Computed values

Within DFT (r2SCAN), CsRbAg2F6 [I422, no. 97] is found to have a lattice constant a of 6.250 Å, a lattice parameter c of 8.703 Å, a ρ_calc of 5.355 g/cm^3 and an average nearest-neighbor distance of 2.320 Å.
SnGeO3 [Amm2, no. 38] was studied in DFT-LDA, where its lattice constant a equals 3.926 Å, its b lattice parameter equals 5.730 Å, its lattice parameter c equals 5.777 Å, its ρ_calc equals 6.115 g/cm^3 and its average nearest-neighbor distance equals 1.954 Å.
Within PBE+U, Na2FeP2O7 [P-421m] is found to have a lattice constant a of 8.016 Å and a lattice parameter c of 5.108 Å.
Within DFT (PBE), CdZn3Se4 [Pmm2, no. 25] (+2.4% isotropic strain within the (100) plane) is found to have a lattice constant a of 4.054 Å, a b lattice parameter of 8.485 Å, a lattice parameter c of 6.002 Å, a ρ_calc of 5.022 g/cm^3, an average nearest-neighbor distance of 2.533 Å and a min. Zn–1NN distance of 2.505 Å.
TiV2RuO6 [R3, no. 146] (+0.5% isotropic strain within the (0001) plane) was studied in DFT (PBEsol), where its lattice constant a equals 4.906 Å, its lattice parameter c equals 14.33 Å, its ρ_calc equals 5.785 g/cm^3, its average nearest-neighbor distance equals 1.956 Å, its min. Ti–1NN distance equals 1.928 Å and its d_max from Ti to its first coordination shell equals 2.063 Å.
La2Au4AgPb [R-3m, no. 166] (-1% isotropic strain within the (10-10) plane) was studied in DFT (PBE), where its lattice constant a equals 5.177 Å, its lattice parameter c equals 24.98 Å, its ρ_calc equals 12.01 g/cm^3, its average nearest-neighbor distance equals 3.049 Å, its min. Ag–1NN distance equals 2.987 Å and its d_max from Ag to its first coordination shell equals 3.241 Å.
Within DFT (PBEsol), YMnSi [P4/nmm, no. 129] is found to have a lattice constant a of 3.876 Å, a lattice parameter c of 7.082 Å, a ρ_calc of 5.367 g/cm^3 and an average nearest-neighbor distance of 2.564 Å. When it is measured, a = 3.97, c = 7.15 Å (powder).
ReTcO6 [P4/mmm, no. 123] was studied in DFT (PBEsol), where its lattice constant a equals 5.296 Å, its lattice parameter c equals 3.745 Å, its ρ_calc equals 6.009 g/cm^3 and its average nearest-neighbor distance equals 1.872 Å.
Co2InGaO5 [P6_3/mmc, no. 194] was studied in PBE+U, where its lattice constant a equals 3.373 Å and its lattice parameter c equals 22.31 Å.
Within DFT (r2SCAN), Pb2Sn4SSe5 [Cm, no. 8] (uniaxial [001] strain of -0.5%) is found to have a lattice constant a of 22.15 Å, a b lattice parameter of 4.267 Å, a lattice parameter c of 7.517 Å, a ρ_calc of 6.514 g/cm^3, an average nearest-neighbor distance of 2.868 Å and a min. S–1NN distance of 2.708 Å.
Within DFT (r2SCAN), Ta3Nb2C5 [C2/m, no. 12] is found to have a lattice constant a of 9.996 Å, a b lattice parameter of 4.477 Å, a lattice parameter c of 7.070 Å, a ρ_calc of 11.70 g/cm^3, an average nearest-neighbor distance of 2.226 Å and an interaxial angle β in the conventional cell of 135.0 degrees.
Within DFT (r2SCAN), Pb3SSe2 [C2/m, no. 12] (+3.6% isotropic strain within the (001) plane) is found to have a lattice constant a of 7.750 Å, a b lattice parameter of 13.43 Å, a lattice parameter c of 4.263 Å, a ρ_calc of 7.627 g/cm^3, an average nearest-neighbor distance of 3.063 Å and a min. Se–1NN distance of 3.096 Å.
Within DFT (PBEsol), MgBeZn2S4 [R3m, no. 160] (uniaxial [1-100] strain of +2.4%) is found to have a lattice constant a of 3.804 Å, a lattice parameter c of 36.87 Å, a ρ_calc of 3.207 g/cm^3, an average nearest-neighbor distance of 2.251 Å, a min. Be–1NN distance of 2.077 Å and a d_max from Be to its first coordination shell of 2.302 Å.
Within DFT (PBE), PbSnSTe [Pmmn, no. 59] is found to have a lattice constant a of 4.360 Å, a b lattice parameter of 6.246 Å, a lattice parameter c of 8.770 Å, a ρ_calc of 6.752 g/cm^3 and an average nearest-neighbor distance of 2.993 Å.
Within DFT (PBEsol), Ni4GeSi3 [R3, no. 146] (-3% isotropic strain within the (0001) plane) is found to have a lattice constant a of 6.172 Å, a lattice parameter c of 8.183 Å, a ρ_calc of 7.227 g/cm^3, an average nearest-neighbor distance of 2.328 Å, a min. Si–1NN distance of 2.308 Å and a d_max from Si to its first coordination shell of 2.909 Å.
Within DFT (PBEsol), Lu4NiCd [F-43m, no. 216] is found to have a lattice constant a of 12.96 Å, a ρ_calc of 10.63 g/cm^3 and an average nearest-neighbor distance of 2.836 Å. Experimentally, it has a = 13.219 Å (Guinier powder X-ray diffraction).
Pb2TiSnO6 [Pmm2] (+1.5% biaxial strain in the (010) plane) was studied in DFT (PBE), where its lattice constant a equals 4.095 Å, its b lattice parameter equals 7.919 Å, its lattice parameter c equals 4.342 Å, its ρ_calc equals 7.986 g/cm^3, its average nearest-neighbor distance equals 2.065 Å and its min. O–1NN distance equals 1.751 Å.
Within DFT (PBEsol), MnO2 [Pa-3, no. 205] (ferromagnetic order) is found to have a lattice constant a of 4.671 Å, a ρ_calc of 5.666 g/cm^3 and an average nearest-neighbor distance of 1.909 Å. When MnO2 (pyrolusite, P42/mnm) is measured, the density is 5.03 g/cm³ (298 K).
Within PBE+D3(BJ), TaNb3S4Se4 [P3m1, no. 156] (+2.4% isotropic strain within the (0001) plane) is found to have a lattice constant a of 3.445 Å, a lattice parameter c of 24.13 Å, a ρ_calc of 6.052 g/cm^3, an average nearest-neighbor distance of 2.536 Å, a min. Se–1NN distance of 2.597 Å and a d_max from Se to its first coordination shell of 2.623 Å.
Within DFT (PBE), KTlBr2 [P-3m1, no. 164] is found to have a lattice constant a of 4.660 Å, a lattice parameter c of 8.137 Å, a ρ_calc of 4.377 g/cm^3 and an average nearest-neighbor distance of 3.361 Å.
MnPtNi6 [Fm-3m, no. 225] was studied in DFT (PBEsol), where its lattice constant a equals 7.127 Å, its ρ_calc equals 11.05 g/cm^3, its average nearest-neighbor distance equals 2.520 Å, its min. Pt–1NN distance equals 2.520 Å and its d_max from Pt to its first coordination shell equals 2.520 Å.
Within DFT (PBE), Ga2AlN3 [Cm, no. 8] (+1.5% isotropic strain within the (001) plane) is found to have a lattice constant a of 11.91 Å, a b lattice parameter of 3.235 Å, a lattice parameter c of 7.494 Å, a ρ_calc of 4.973 g/cm^3, an average nearest-neighbor distance of 1.940 Å and a min. Al–1NN distance of 1.900 Å.
rhombohedral LaGaO3 [R-3c] was studied in DFT (PBEsol), where its lattice constant a equals 5.526 Å, its lattice parameter c equals 13.27 Å, its ρ_calc equals 7.283 g/cm^3, its average nearest-neighbor distance equals 2.060 Å, its min. La–1NN distance equals 2.397 Å and its d_max from La to its first coordination shell equals 2.397 Å. Experiment gives it a = 5.543, c = 13.433 Å (diffraction). Experiment gives LaGaO3 (perovskite, Pnma) a density of 7.208 g/cm³ (from unit-cell volume).
Ag2PbAsI [P3m1] (+0.75% biaxial strain in the (0001) plane) was studied in DFT (PBEsol), where its lattice constant a equals 4.451 Å, its lattice parameter c equals 7.842 Å, its ρ_calc equals 7.710 g/cm^3, its average nearest-neighbor distance equals 2.719 Å, its min. I–1NN distance equals 2.946 Å and its d_max from I to its first coordination shell equals 3.580 Å.
Hf2TiS6 [P-3m1, no. 164] was studied in PBE+D3(BJ), where its lattice constant a equals 3.530 Å, its lattice parameter c equals 17.02 Å, its ρ_calc equals 5.399 g/cm^3, its average nearest-neighbor distance equals 2.497 Å, its min. Ti–1NN distance equals 2.448 Å and its d_max from Ti to its first coordination shell equals 2.448 Å.
Within DFT (PBEsol), rock-salt SnTe [Fm-3m, no. 225] (+1.5% isotropic strain within the (0001) plane) is found to have a lattice constant a of 6.321 Å, a ρ_calc of 6.482 g/cm^3, an average nearest-neighbor distance of 3.160 Å, a min. Te–1NN distance of 3.160 Å, a d_max from Te to its first coordination shell of 3.161 Å and a lattice strain perpendicular to the (0001) planes of -1.525 %. In the lab, unstrained SnTe (Fm-3m) shows a = 6.313 Å (300 K) and a density of 6.452 g/cm³ (300 K).
BaSrMnWO6 [F-43m, no. 216] (at p = 12 GPa) was studied in DFT (PBEsol) (remark: doubtful: the run may have ended in a false, metastable or unconverged electronic or spin state), where its lattice constant a equals 7.761 Å, its ρ_calc equals 7.952 g/cm^3, its average nearest-neighbor distance equals 2.092 Å, its min. O–1NN distance equals 1.925 Å, its d_max from O to its first coordination shell equals 1.955 Å and its volume strain εV equals -11.12 %.
Within DFT (PBE), PtNi3Si4 [P2_1, no. 4] (uniaxial [001] strain of +3%) is found to have a lattice constant a of 5.268 Å, a b lattice parameter of 5.697 Å, a lattice parameter c of 7.006 Å, a ρ_calc of 7.638 g/cm^3, an average nearest-neighbor distance of 2.325 Å and a min. Si–1NN distance of 2.273 Å.
Rb3Na2Br5 [I4/mmm, no. 139] (at p = 8 GPa) was studied in DFT (PBE), where its lattice constant a equals 4.296 Å, its lattice parameter c equals 30.07 Å, its ρ_calc equals 4.200 g/cm^3, its average nearest-neighbor distance equals 2.918 Å, its min. Na–1NN distance equals 2.753 Å and its d_max from Na to its first coordination shell equals 3.046 Å.
NbMoTiVSi4 [Pmm2, no. 25] (-1.2% isotropic strain within the (010) plane) was studied in DFT (PBEsol), where its lattice constant a equals 3.048 Å, its b lattice parameter equals 7.938 Å, its lattice parameter c equals 4.697 Å, its ρ_calc equals 5.845 g/cm^3, its average nearest-neighbor distance equals 2.559 Å and its min. Si–1NN distance equals 2.513 Å.
BeBr2 [Ibam] was studied in PBE+D3(BJ), where its lattice constant a equals 5.505 Å, its b lattice parameter equals 10.42 Å, its lattice parameter c equals 5.499 Å, its ρ_calc equals 3.554 g/cm^3, its average nearest-neighbor distance equals 2.189 Å and its min. Br–1NN distance equals 2.189 Å. In experiments on it, a = 5.569, b = 10.405, c = 5.543 Å (diffraction, on the paper's own axes) and the density is 3.465 g/cm³ (orthorhombic, 298 K).
TiSiO4 [F-43m, no. 216] (at p = 3 GPa) was studied in DFT (PBEsol), where its lattice constant a equals 7.843 Å, its ρ_calc equals 1.927 g/cm^3, its average nearest-neighbor distance equals 1.642 Å, its min. Ti–1NN distance equals 1.782 Å, its d_max from Ti to its first coordination shell equals 1.782 Å and its volume strain εV equals -2.430 %.